With HISS, we obtain for a (100) film of Co2PtSi2 (about 13 Å thick (on the ordered crystal's own axes), with Ir for the outermost Co) a calculated band gap of 0.00 eV.
Calculations on the NbRuRhAl (1 1 0) surface in P4mm (4.2 Å film) with HSE06 yield a calculated band gap of 0.00 eV.
With r²SCAN, we obtain for the ordered Ge0.75Si0.25 (0 1 0) surface in P21/m (11.8 Å film, hydrogen-capped) a calculated band gap of 1.18 eV.
Calculations on Pd3CuGa2 in P4/mmm with LDA yield a calculated band gap of 0.00 eV.
With r²SCAN, we obtain for the (100) surface of AcZnPO in P4/nmm (10.2 Å film) a calculated band gap of 1.26 eV.
Calculations on the BaSbAs (11-20) surface in P3m1 (7.2 Å film) with HSE06 yield a calculated band gap of 0.00 eV.
With r²SCAN+D4+SOC, we obtain for Bi5Se8 in F-43m a calculated band gap of 0.00 eV.
Calculations on the BaHgAsF (1 0 0) surface in P4/nmm (4.4 Å film) with r²SCAN yield a calculated band gap of 0.82 eV.
With r²SCAN, we obtain for the LaRhP (11-20) surface in P63/mmc (4.1 Å film) a calculated band gap of 0.00 eV. In experiments on bulk LaRhP (I41md), the band gap is 0 eV (a metal, no gap).
With HSE06, we obtain for BaSr3Pd in I4mm a calculated band gap of 0.00 eV.
Calculations on the RuPtNi2 (1 1 0) surface in P4/mmm (7.4 Å film) with HSE06 yield a calculated band gap of 0.00 eV.
Calculations on the ZrNiAl-type ScRuSi (10-10) surface (11.9 Å film) with HSE06 yield a calculated band gap of 0.00 eV. In experiments on bulk ScRuSi (Pnma), the band gap is 0 eV (a metal, no gap).
Calculations on the SrNi4P2 (0 0 1) surface in P42/mnm (5.2 Å film) with HSE06 yield a calculated band gap of 0.00 eV.
Calculations on Zr4Ta4Rh in I4/mmm with HSE06 yield a calculated band gap of 0.00 eV.
Calculations on the MgMnAu2 (1 1 0) surface in P4/mmm (4.5 Å film) with PBEsol+DMFT yield a calculated band gap of 0.00 eV.
Calculations on the (100) surface of NbAu in Cmme (7.2 Å film) with HSEsol+SOC yield a calculated band gap of 0.00 eV.
With PBEsol+DMFT, we obtain for TiMo2CrC4 in Pmm2 a calculated band gap of 0.00 eV.
With HSE06, we obtain for the Ta2Nb2Mn (0 0 1) surface in I4/mmm (8.1 Å film) a calculated band gap of 0.00 eV.
Calculations on CSi7 in C2/m with HSEsol yield a calculated band gap of 0.00 eV.
Calculations on the (110) surface of Co2P2O7 in C2/m (15.0 Å film) with HSE12 yield a calculated band gap of 5.52 eV.
Calculations on the AgAs2 (0 0 1) surface in P21/c (15.4 Å film) with r²SCAN+D3(BJ) (remark: doubtful: the gap is so narrow that the bands may be crossed or inverted) yield a calculated band gap of 0.11 eV.
Calculations on Hf3ZrO8 in I-42m with WC yield a calculated band gap of 4.32 eV.
With HSE06, we obtain for BeHgPb2S4 in P-42m a calculated band gap of 0.89 eV.
With HISS, we obtain for σ-Ni2P2O7 in P21/c (remark: not the ground state) a calculated band gap of 6.34 eV.